Calculated properties

RbCaH3 in Pm-3m by HSE -> computed band gap 4.46 eV
CaRhSn5 in P4/mmm by GGA-PBEsol -> density of states within about 0.2 eV of the Fermi level 0.369 states/eV per atom, shear modulus (Hill average) 25.18 GPa, Young's modulus (Hill average) 67.27 GPa, elastic constant C11 105.4 GPa, elastic constant C12 48.46 GPa, elastic constant C13 53.18 GPa
marcasite iron ditelluride, 1.5 GPa by r²SCAN -> shear modulus (Hill average) 83.31 GPa, Young's modulus (Hill average) 197.7 GPa, Poisson's ratio (Hill average) 0.187, longitudinal speed of sound in a polycrystal 5.115 km/s, transverse speed of sound in a polycrystal 3.175 km/s
GaBNAs in P-6m2, +1% equibiaxial strain in (0001), other strain components zero by rev-vdW-DF2 (remark: doubtful: the gap is so narrow that the bands may be crossed or inverted) -> computed band gap 0.13 eV
W2SiGe3 in Amm2 by GGA-PBEsol -> phonon-limited resistivity at 300 K 28.8 μΩ cm
Pt2CuAl in I4/mmm by r²SCAN -> volume 13.8 Å³/atom
SrCa3Ge4 in Cm by r²SCAN -> computed band gap 0.00 eV
ScTiNO2 in I212121 by rVV10 -> volume 11.1 Å³/atom
TlPbTeBr in R3m by DSH -> computed smallest direct gap 1.540 eV
Ag3AuSe2 in R32, uniaxial strain ∥ [11-20]: +2% by r2SCAN+SOC -> computed smallest direct gap 0.705 eV; vs experiment: unstrained Ag3AuSe2 (I4132): band gap = 0.9 eV (powder, diffuse reflectance)
NbAu5 in Cmmm, uniaxial strain ∥ [001]: -0.8% by r²SCAN -> volume 17.6 Å³/atom
Al3NPAs in Imm2, uniaxial strain ∥ [010]: +0.5% by PET-OMat-S (machine-learned potential) -> volume 17.5 Å³/atom
InSe in C2/m, -1.5% uniaxial strain along [001] by vdW-DF2 -> volume 32.2 Å³/atom
TiNbSnC in P6_3mc by r2SCAN+SOC -> volume 15.3 Å³/atom
GeNi3Si2 in P4mm by MACE-MPA-0 (machine-learned potential) (remark: without LO-TO splitting) -> top optical phonon 327 cm-1
Mo3SSe4Te in Cm by TASK -> hole mass (harmonic mean over directions) 0.912 m_e